First-principles data

Rh3Sn4 (space group R-3m) was studied in GGA-PBEsol, where its V/N equals 20 Å^3/atom.
Zr3TiO8 (space group Immm) was studied in DFT-LDA, where its V/N equals 12 Å^3/atom.
K5CuSb2 (space group R-3m) was studied in GGA-PBEsol, where its V/N equals 35 Å^3/atom.
In experiments on Y3Co2 (Pnnm), the volume is 22.86 Å³/atom (diffraction). Within r²SCAN, Y3Co2 (space group P-3m1) is found to have a V/N of 22 Å^3/atom.
Within MACE-MPA-0 (machine-learned potential), Cu2AgInTiSe4 (space group P-42m) is found to have a V/N of 27 Å^3/atom.
Ba2Ag6In (space group P-3m1) was studied in r²SCAN, where its V/N equals 25 Å^3/atom.
SrAu6Si (space group R-3m) was studied in r²SCAN, where its V/N equals 22 Å^3/atom.
Within r²SCAN, Cd4SnS4Se (space group R3m) is found to have a V/N of 22 Å^3/atom.
Within GGA-PBEsol, Au4In4Te3Se5 (space group P1) is found to have a V/N of 30 Å^3/atom.
Within DFT-LDA, OsRh4 (space group C2/m) is found to have a V/N of 13 Å^3/atom.
HgZnS2 (space group Pmc21) was studied in HSE, where its V/N equals 23 Å^3/atom.
Ta8Au (space group C2/m) was studied in PET-OMat-S (machine-learned potential), where its V/N equals 18 Å^3/atom.
BaBiS2F (space group P4/nmm) was studied in HSE, where its V/N equals 25 Å^3/atom.
HfZrCS (space group R3m) was studied in MACE-MPA-0 (machine-learned potential), where its V/N equals 15 Å^3/atom.
Within vdW-DF3-opt1, Sr3PbBa2B2N6 (space group I4mm) is found to have a V/N of 19 Å^3/atom.
Zr6SeS3 (space group Amm2) was studied in GGA-PBEsol, where its V/N equals 19 Å^3/atom.
RbCrSe2 (space group R3m) was studied in r²SCAN, where its V/N equals 25 Å^3/atom.
Within GGA-PBEsol, Zr3GeSi (space group Cmmm) is found to have a V/N of 19 Å^3/atom.
Within PET-MAD-S 1.6 (machine-learned potential), Si8C2SnGe5 (space group Fmm2) is found to have a V/N of 19 Å^3/atom.
Rb2WClI2Br3 (space group Fmm2) was studied in r²SCAN, where its V/N equals 35 Å^3/atom.
MgZrN2 (space group Pnma) was studied in r2SCAN+D3(BJ)-ATM, where its V/N equals 13 Å^3/atom.
Zn7S3Se4 (space group Imm2) was studied in GGA-PBEsol, where its V/N equals 21 Å^3/atom.
pyrite-type rhodium dioxide was studied in MACE-MPA-0 (machine-learned potential), where its V/N equals 10 Å^3/atom.
Within GGA-PBEsol, La7Bi3N2 (space group Cmmm) is found to have a V/N of 27 Å^3/atom.